TiV<sub>2</sub>N (P4/nmm)
functional: PET-MAD-S 1.6 (machine-learned potential)
G<sub>H</sub>: 81.57 GPa
aggregate Young's modulus Y (VRH): 213.8 GPa
elastic tensor component C<sub>11</sub>: 320.8 GPa
elastic tensor component C<sub>12</sub>: 123.6 GPa
elastic tensor component C<sub>13</sub>: 115.7 GPa
elastic tensor component C<sub>33</sub>: 342.4 GPa

RuRhTe4 (P21/c), neutral Ru vacancy, 24-atom cell
functional: HSEsol
N(E) within ~0.4 eV of E<sub>F</sub>: 0.341 states/eV per atom

In<sub>2</sub>GaSe<sub>2</sub>S (P3m1), V<sub>In</sub><sup>×</sup> (next to 1 Ga and 3 S), supercell size: 36 atoms
functional: DFT-LDA
remark: doubtful: the moment doesn't fit the electron count, so bands are partly filled on this k-mesh
total magnetization of the cell: 0.625 Bohr magnetons
maximum atom-resolved spin moment: 0.073 Bohr magnetons

ZnGa<sub>3</sub>Al<sub>12</sub> (P4/mmm), Al<sub>Ga</sub><sup>×</sup> (site 1 of 2), supercell size: 32 atoms
functional: r²SCAN+D3(BJ)
N(E) within ~0.4 eV of E<sub>F</sub>: 0.380 states/eV per atom

Ga<sub>2</sub>S<sub>3</sub> (Cmc2<sub>1</sub>)
functional: HSE06+D3
calculated lowest direct band-gap energy E<sub>dir</sub>: 2.862 eV
lab value: Ga2S3 (Cc): band gap 2.8 eV

ScHfPt<sub>4</sub>Si<sub>2</sub> (Amm2), V<sub>Hf</sub><sup>×</sup>, supercell size: 32 atoms
functional: HSE
N(E) within ~0.4 eV of E<sub>F</sub>: 0.243 states/eV per atom

SrPt<sub>2</sub>SnAs (P2<sub>1</sub>/m)
functional: HSE
N(E) within ~0.2 eV of E<sub>F</sub>: 0.348 states/eV per atom

rock-salt CoO (Fm-3m)
functional: PET-OMat-S (machine-learned potential)
B<sub>0</sub>: 162 GPa
lab value: bulk modulus 190.5 GPa (powder, high-pressure X-ray diffraction)

beta-Ti<sub>3</sub>Au, Pb<sub>Au</sub>, 1/8 substitution
functional: r²SCAN
substitutional energy: 0.96 eV

Mg3Bi2, (0001) film, about 14 Å thick, with Sb for the outermost Bi
functional: HSE
calculated lowest direct band-gap energy E<sub>dir</sub>: 0.771 eV

CaAgRhH<sub>6</sub> (F-43m), Ni<sub>Rh</sub>, 1/4 substitution
functional: HSE
substitutional energy: 2.85 eV

FeBi<sub>2</sub>HfO<sub>6</sub> (P2<sub>1</sub>/c)
functional: GGA-PBEsol
G<sub>H</sub>: 52.08 GPa
aggregate Young's modulus Y (VRH): 140.2 GPa
maximum atom-resolved spin moment: 3.430 Bohr magnetons
Hill-averaged Poisson ratio: 0.345
speed of sound (longitudinal, polycrystalline): 4.779 km s⁻¹
S-wave velocity of the polycrystalline material: 2.322 km s⁻¹